DFT results

crystal; symmetry; case; method; remark; result; experiment
TeCl4; C2/c; -; r2SCANh; -; theoretical smallest direct gap 4.02 eV; -
1T-VSe2; -; -; HSE06+D3; -; bulk modulus 52 GPa; bulk modulus = 46.5 GPa (1T trigonal, 300 K, high-pressure powder x-ray diffraction)
Ba3ZnSb2O9; P63/mmc, #194; -; PBE0; -; formation energy -2.16 eV atom⁻¹; -
Cr5Si3; I4/mcm; -; PBEsol; -; "unit-cell edge length a 8.988 Å; c lattice constant 4.532 Å"; a = 9.188, c = 4.65 Å (T1 tetragonal)
Cr2AlC MAX phase; P63/mmc, #194; -; rVV10; -; bulk modulus 175 GPa; bulk modulus = 165 GPa (powder, synchrotron X-ray diffraction in diamond-anvil cell)
orthopyroxene-type MnGeO3; -; -; revPBE; -; Mn spin moment 4.11 Bohr magnetons; ordered moment = 4.27 μB (orthorhombic, for Mn, 1.1 K, Mn II site)
orthorhombic YTiO3; -; -; r2SCAN+D3; -; bulk modulus 199 GPa; bulk modulus = 163 GPa (GdFeO3-type perovskite, isothermal, from high-pressure compression)
MgCu2-type GdAl2; -; -; r2SCAN+rVV10; -; "polycrystalline shear modulus G 70.0 GPa; orientation-averaged Young's modulus 164 GPa; orientation-averaged Poisson's ratio 0.171; C11 181 GPa; C12 34.4 GPa; C13 34.4 GPa"; C11 = 161 GPa, C12 = 34.92 GPa (4 K, measured elastic constants)
C-type Sc2O3; -; structure from r2SCAN relaxation; mBJ; -; theoretical bandgap 5.03 eV; band gap = 6.0 eV (approximate)
akimotoite (MgSiO3); R-3; -; r2SCAN+rVV10; -; formation energy -3.02 eV atom⁻¹; formation enthalpy = -1486.6 kJ/mol (ilmenite, 298 K)
half-Heusler HfPdSn; F-43m, #216; -; HSE06, corrected for spin-orbit coupling; -; theoretical bandgap 0.58 eV; -
Pd2Ga; Pnma, #62; -; LAK; -; "unit-cell edge length a 5.736 Å; b 4.134 Å; c lattice constant 7.929 Å"; a = 5.483, b = 4.056, c = 7.786 Å (295 K, diffraction, on the paper's own axes)
cryolite-type K3YF6; P21/c, #14; -; BLYP; the highest of several in any direction; zone-center LO phonon frequency 440 1/cm; -
TlGaTe2; I4/mcm, #140; -; HSE06+D3; -; formation energy -0.43 eV atom⁻¹; -
Mn3Ta2O8; I41/a, #88; -; HSE06; -; theoretical bandgap 3.82 eV; -
α-CoI2; P-3m1; -; revPBE; it relaxed far from the starting structure; Co spin moment 2.38 Bohr magnetons; -
H3PO4; P21/c, #14; -; LAK; -; formation energy -1.62 eV atom⁻¹; formation enthalpy = -306.2 kcal/mol, or -1.66 eV/atom (relative to white phosphorus)
chalcopyrite CuGaTe2; I-42d; on the r2SCAN+rVV10 structure; TASK; -; theoretical bandgap 1.19 eV; band gap = 1.2 eV (chalcopyrite, 300 K)
zinc-blende BeTe; -; -; PBE0; -; theoretical bandgap 3.32 eV; band gap = 2.7 eV (zincblende)
Ni2Mo3O8; P63mc, #186; -; r2SCAN+U; -; cell volume per atom 10.9 Å³/atom; -
Mo; -; -; PBEsol; -; magnetization M 0.00 μ_B/atom; -
C15 HoPt2; -; -; vdW-DF2; -; unit-cell edge length a 7.892 Å; a = 7.591 Å (powder X-ray diffraction)
YAB (YAl3(BO3)4); -; -; optB86b-vdW; -; "longitudinal sound speed 9.00 km s⁻¹; vT 4.62 km s⁻¹; Debye temperature θD 725 K"; Debye temperature = 820 K (calorimetric, approximate value, from 1.5-25 K data, specific heat)
CsCl-type ScCu; -; -; rVV10; -; formation energy -0.30 eV atom⁻¹; -
Na2In2GeSe6; Cc, #9; -; optB86b-vdW; -; "unit-cell edge length a 12.772 Å; b 8.132 Å; c lattice constant 12.882 Å; lattice angle β 108.95 degrees"; -
monoclinic ZnWO4; -; -; r2SCAN+rVV10; without LO-TO splitting; highest phonon wavenumber at q = 0 (without LO–TO splitting) 906 1/cm; highest zone-centre phonon = 906 cm⁻¹ (Raman spectroscopy)
RbFeMo2O8; P-3m1, #164; -; r2SCAN+D3; "D3 may have made this false; the highest polar mode's"; transverse optical phonon frequency at the Γ point 964 1/cm; -
B3 BeS; -; structure from r2SCAN relaxation; HISS; -; theoretical bandgap 4.58 eV; band gap = 5.5 eV
cadmium ferrite (CdFe2O4); -; -; r2SCAN+rVV10; -; Fe spin moment 3.90 Bohr magnetons; -
chalcopyrite AgAlS2; I-42d; -; PBE0; -; formation energy -0.92 eV atom⁻¹; -
chalcopyrite ZnSnSb2; -; at the r2SCAN+rVV10 geometry; r2SCAN+rVV10 with independent particles and G0W0's gap; at long wavelengths; "RI 4.03; birefringence δ 0.0513"; -
beta-BeI2; -; -; HSE06; it relaxed far from the starting structure; "unit-cell edge length a 13.096 Å; c lattice constant 21.102 Å"; a = 12.19, c = 21.325 Å (diffraction)